Simulation summary

Compound	Symmetry	System	Functional	Remark	Volume [Å³ per atom]	experiment
SnCs2F2Br4	C2/m	-	vdW-DF-cx	-	31.7	-
MoCoCaSrO6	P4/n	-	DFT (r2SCAN)	-	11.9	-
ReW2TaS8	Cm	-1% uniaxial strain along [001]	r2SCAN+D3(BJ)	-	17.9	-
GaIn3O	Pm-3m	-	DFT (PBEsol)	-	21.2	-
MgLiAsO4	I-4	-	DFT (PBEsol)	-	13.2	-
Co3MoW2	Pmm2	at 3 GPa	PET-OMAD-S (machine-learned potential)	-	12.7	-
CuLuO2	R-3m	-	DFT (r2SCAN)	-	14.6	-
YAB (YAl3B4O12)	R32	-	DFT (PBEsol)	-	9.0	volume 9.03 Å³/atom (diffraction)
CoNiAs	Pnma	-	MACE-MPA-0 (machine-learned potential)	-	12.3	-
Al2Co2AuFeTi2	P-4m2	-	DFT (r2SCAN)	not the ground state; doubtful: the cell isn't fully relaxed	13.3	-
VZnHgGa	I4/mmm	-	DFT (PBEsol)	-	15.4	-
face-centered cubic argon	-	at 1.5 GPa	vdW-DF3-opt1	-	28.5	-